DFT results

According to DFT-HSE06, SiTiZr (I4/mmm) (+2.4% biaxial strain parallel to (001)) (remark: without LO-TO splitting) has a highest optical phonon frequency at Γ of 341 cm-1.

At the DFT-PBEsol level, FeV₅ (P4/mmm) shows a B0 of 218 GPa.

At the DFT-PBEsol level, GePt₂Zn₂ (P3̄m1) shows a DOS within ~0.2 eV of EF of 0.354 states/eV per atom, an orientationally averaged unscreened plasma frequency of 6.197 eV, a ħω_p,ab of 6.795 eV, an intraband plasma frequency ωp (E ∥ c) of 4.780 eV, an orientationally averaged ρλ figure of merit of 10.75 10⁻¹⁶ Ω m² and a ρλ figure of merit for basal-plane transport of 9.403 10⁻¹⁶ Ω m².

At the DFT-PBEsol level, SSe₃SnW (P3m1) shows a DOS within ~0.2 eV of EF of 0.179 states/eV per atom.

According to DFT (LDA), Cd₅Zn (P6̄m2) (cell parameters taken from Mg₅Zn) has a computed E_gap of 0.00 eV.

At the DFT-HSE06 level, Cd₃Mg₂Te₅ (R3̄m) shows a computed E_gap of 0.00 eV. Measurements on Cd0.6Mg0.4Te (alloy, F-43m) find a band gap of 2.35 eV (film, 5 K).

At the DFT-PBEsol level, Nb₂Ru₃Ti (P4/mmm) shows a B0 of 248 GPa.

At the DFT (LDA) level, L12-ordered CoPt₃ (+3% biaxial strain parallel to (001)) shows a DOS within ~0.2 eV of EF of 1.545 states/eV per atom, a ⟨vF⟩ of 2.852 10⁵ m/s, an electron spin polarization in an energy window around EF of -45.09 % and a maximum spin magnetic moment on a single atom of 2.023 μB. Measurements on unstrained CoPt3 (Pm-3m) find an ordered moment of 1.64 μB (for Co, polarized neutron diffraction).